{"formula": "ZnHfN2", "sg": "P3m1, trigonal", "xc": "r2SCAN meta-GGA", "cell length a [Å]": 3.239, "cell parameter along the c axis [Å]": 5.280, "density ρ [g/cc]": 9.411, "mean distance to the closest neighbouring atom [Å]": 2.029, "shortest distance between zinc and a neighbouring atom [Å]": 1.934}
{"formula": "Al3P2As", "sg": "I-4m2", "case": "at 3 GPa", "xc": "r2SCAN meta-GGA", "cell length a [Å]": 3.875, "cell parameter along the c axis [Å]": 16.43, "density ρ [g/cc]": 2.932, "mean distance to the closest neighbouring atom [Å]": 2.364, "shortest Al nearest-neighbour distance [Å]": 2.354, "d_max from Al to its first coordination shell [Å]": 2.410}
{"formula": "MgB2SeS3", "sg": "Cm, monoclinic", "case": "+0.75% biaxial strain in the (100) plane", "xc": "HSE06 hybrid DFT", "cell length a [Å]": 9.780, "b-axis length [Å]": 5.304, "cell parameter along the c axis [Å]": 6.911, "density ρ [g/cc]": 2.835, "mean distance to the closest neighbouring atom [Å]": 2.035, "shortest Mg nearest-neighbour distance [Å]": 2.553}
{"formula": "NaLi2ScP2", "sg": "P-3m1, trigonal", "xc": "HSE06 hybrid DFT", "cell length a [Å]": 7.019, "b-axis length [Å]": 4.052, "cell parameter along the c axis [Å]": 7.051, "density ρ [g/cc]": 2.381, "mean distance to the closest neighbouring atom [Å]": 2.521, "average nearest-neighbor distance around Sc (CN = 6) [Å]": 2.780}
{"formula": "NbRh3Ga2", "sg": "P4/mmm, tetragonal", "xc": "r2SCAN meta-GGA", "cell length a [Å]": 2.912, "cell parameter along the c axis [Å]": 10.05, "density ρ [g/cc]": 10.54, "mean distance to the closest neighbouring atom [Å]": 2.612}
{"formula": "ZrRuNiIn", "sg": "F-43m", "xc": "r2SCAN meta-GGA", "cell length a [Å]": 6.381, "density ρ [g/cc]": 9.350, "mean distance to the closest neighbouring atom [Å]": 2.763}
{"formula": "ZnSnF6", "sg": "R-3, rhombohedral", "case": "+3% biaxial strain in the (0001) plane", "expt.": "unstrained ZnSnF6 (R-3): a = 5.216, c = 13.801 Å (powder)", "xc": "r2SCAN meta-GGA", "remark": "doubtful: two programs disagree under PBEsol", "cell length a [Å]": 5.293}
{"formula": "AgSb3O6", "sg": "P2/m", "xc": "DFT (PBEsol)", "remark": "doubtful", "cell length a [Å]": 4.117}
{"formula": "Be2PN3", "sg": "Cmc2_1, orthorhombic", "expt.": "a = 8.461, b = 4.878, c = 4.569 Å (powder X-ray diffraction, on the paper's own axes)", "xc": "r2SCAN meta-GGA", "cell length a [Å]": 8.428, "b-axis length [Å]": 4.873, "cell parameter along the c axis [Å]": 4.564, "density ρ [g/cc]": 3.225, "mean distance to the closest neighbouring atom [Å]": 1.660, "shortest P nearest-neighbour distance [Å]": 1.607}
{"formula": "SrSnP2O8", "sg": "C2/m, monoclinic", "expt.": "SrSnP2O8 (C2/c): density 4.146 g/cm³ (single crystal, 298 K, X-ray density, single-crystal X-ray diffraction)", "xc": "r2SCAN meta-GGA", "cell length a [Å]": 8.074, "b-axis length [Å]": 5.261, "cell parameter along the c axis [Å]": 7.538, "density ρ [g/cc]": 4.118, "mean distance to the closest neighbouring atom [Å]": 1.658, "cell angle beta (conventional cell) [degrees]": 93.49}
{"formula": "TaNbMo8", "sg": "Cmmm, orthorhombic", "case": "+1% biaxial strain in the (001) plane", "xc": "r2SCAN meta-GGA", "cell length a [Å]": 4.536, "b-axis length [Å]": 16.10, "cell parameter along the c axis [Å]": 4.447, "density ρ [g/cc]": 10.65, "mean distance to the closest neighbouring atom [Å]": 2.720, "shortest Nb nearest-neighbour distance [Å]": 2.781}
{"formula": "MgIr3", "sg": "Imm2", "case": "at 6 GPa", "xc": "r2SCAN meta-GGA", "cell length a [Å]": 2.729, "b-axis length [Å]": 8.740, "cell parameter along the c axis [Å]": 4.723, "density ρ [g/cc]": 17.71, "mean distance to the closest neighbouring atom [Å]": 2.644, "shortest Ir nearest-neighbour distance [Å]": 2.636}